Calculated properties

Crystal & Space group & Case & expt. & Method & Result \\
\hline
tetragonal Sr$_{2}$YFe$_{3}$O$_{8}$ & P4/mmm & - & a = 3.875, c = 11.675 Å (diffraction) & PBE+U & cell parameter a 3.891 Å; lattice parameter c 11.88 Å \\
orthorhombic CrNbS$_{4}$ & Cmmm & ε_[001] = +1%, uniaxial & - & DFT (PBEsol) & cell parameter a 8.008 Å; b-axis length 8.132 Å; lattice parameter c 3.391 Å; calculated density 4.108 g/cm^3; mean distance to the closest neighbouring atom 2.332 Å; minimum first-shell distance around Cr 2.293 Å \\